DFT results

Q: What does r²SCAN give for β-lead dioxide?
A: The calculated electronic band gap is 0.00 eV.
Measurements on PbO2 (P42/mnm) find an optical gap of 1.7 eV (β).

Q: What does r2SCAN's bands fitted to HSE06's (with spin-orbit coupling) give for LaLi6Sb3 [No. 166] (temperature: 900, bands: hse06, carriers: electrons, doping: 19)?
A: The energy gap Eg of the band structure used, at the HSE06+SOC level is 0.35 eV.

Q: What does r²SCAN give for Mo2Al2GeSi [P4mm]?
A: The ρ_calc is 6.51 g/cm³, the cohesive energy Ec is 4.73 eV/atom and the total DOS at the Fermi energy is 0.587 per eV per atom.

Task: estimate the HSE06+D3 result for InS [R3m].
Answer: calculated electronic band gap 1.67 eV
Measurements on InS (Pnnm) find a band gap of 1.9 eV (single crystal, 300 K, optical measurements).

Q: What does r²SCAN give for Y5Ge6 [Cmmm]?
A: The net magnetic moment μ is 0.00 μB/atom.

Q: What does r²SCAN give for the (210) facet of BiSc3N [No. 221]?
A: The surface energy per unit area is 1.08 J/m2.

Q: What does GGA-PBEsol give for RhZr4N2 [No. 139]?
A: The shear modulus G is 79 GPa and the Young's modulus E is 210 GPa.

Task: estimate the r2SCAN+rVV10 result for the (001) surface of AgBiO2 [Pca21].
Answer: surface energy per unit area 0.71 J/m2

Task: estimate the r²SCAN result for ZnAg2SiTe4 [No. 121].
Answer: formation energy per atom -0.20 eV/atom

Q: What does r²SCAN give for ZrNbB4 [P6/mmm]?
A: The formation energy per atom is -0.92 eV/atom.

Task: estimate the r²SCAN result for ZnSrBaTe3 [No. 62].
Answer: formation energy per atom -1.54 eV/atom

Q: What does r²SCAN give for SnMgAg2O4 [No. 12]?
A: The bulk modulus B0 is 124 GPa.

Q: What does r2SCAN, of the electrons alone, at long wavelengths give for barium perrhenate (BaRe2O8) [No. 147]?
A: The birefringence is 0.008 and the refractive index is 1.597.

Task: estimate the r²SCAN result for Rh2O3 [Pbca].
Answer: ρ_calc 8.13 g/cm³, formation energy ΔEcp relative to the most competing phases -33 meV per atom and cohesive energy Ec 4.76 eV/atom
In the lab, it shows a density of 8.19 g/cm³ (III, orthorhombic, X-ray density, metastable at room temperature, X-ray diffraction).

Task: estimate the GGA-PBEsol result for Tc4VTi [No. 123].
Answer: shear modulus G 123 GPa and Young's modulus E 322 GPa

Q: What does r2SCAN+rVV10 give for TeSe2 [P-3]?
A: The bulk modulus B0 is 22 GPa.

Q: What does r²SCAN give for Mg5Al6O14 [P-1]?
A: The bulk modulus B0 is 188 GPa.

Task: estimate the r²SCAN result for Al4NiMgTl2F18 [No. 2].
Answer: average volume per atom 12.1 Å3/atom

Task: estimate the r²SCAN result for the (111) facet of Bi2O9Se2 [No. 2].
Answer: surface energy per unit area 0.18 J/m2

Task: estimate the HSEsol result for ZnMg2N2 [No. 139].
Answer: formation energy per atom -0.60 eV/atom

Q: What does r2SCAN with independent particles and G0W0's gap, where absorption reaches 1 per μm give for K6XeO8 [No. 2]?
A: The photon energy at which the absorption coefficient reaches 1 μm⁻¹ is 4.00 eV.

Task: estimate the r²SCAN result for the (001) facet of CdHgSbP3 [No. 76].
Answer: surface energy per unit area 0.36 J/m2

Q: What does r2SCAN with the coupling to phonons give for Ir3Ti2Zr3 [No. 193]?
A: The electronic specific heat coefficient γ calculated with r2SCAN is 28.45 mJ/(mol K²).

Q: What does r²SCAN give for the (310) facet of PbDy3C [No. 221]?
A: The surface energy per unit area is 1.30 J/m2.

Task: estimate the r2SCANh result for Ga4Au3NaS8 [No. 3].
Answer: net magnetic moment μ 0.00 μB/atom

Q: What does G0W0@r2SCAN give for Bi2Te [P-3m1]?
A: The G0W0 electron lifetime at 2 eV is 8.8 fs, the G0W0 electron inelastic scattering length at 2 eV is 9.6 nm, the G0W0 electron inelastic scattering length at 5 eV is 2.1 nm, the G0W0 hole lifetime at 2 eV is 4.9 fs and the hole λ_inel (2 eV, G₀W₀) is 4.9 nm.

Task: estimate the Boltzmann equation in r2SCAN result for TaRbN2 [No. 33] (temperature: 300).
Answer: κl,avg at T = 300 K (r²SCAN) 1.62 W/m-K, smallest eigenvalue of the κL tensor at 300 K (r2SCAN-BTE) 1.32 W/m-K, κL anisotropy (max/min) at 300 K from the r²SCAN phonon BTE 1.48, average phonon linewidth-to-frequency ratio at 300 K from the Boltzmann transport equation with r2SCAN 5.22 % and relative coherence contribution to the lattice thermal conductivity at 300 K (BTE, r2SCAN) 27.20 %

Task: estimate the HSE06 result for Be2ZnO3 [No. 44].
Answer: average volume per atom 8.2 Å3/atom

Q: What does r²SCAN give for Ru2CsP2 [No. 139]?
A: The net magnetic moment μ is 0.00 μB/atom.

Q: What does r2SCAN+rVV10 give for bismuth selenide (Bi2Se3) [No. 70]?
A: The bulk modulus B0 is 30 GPa.
When Bi2Se3 (R-3m) is measured, the bulk modulus is 32.9 GPa (powder, equation-of-state fit).

Task: estimate the r²SCAN result for the (203) surface of RuPt5 [P4/mmm].
Answer: surface energy per unit area 2.05 J/m2

Task: estimate the r²SCAN result for VCu2RbTe4 [No. 40].
Answer: formation energy per atom -0.53 eV/atom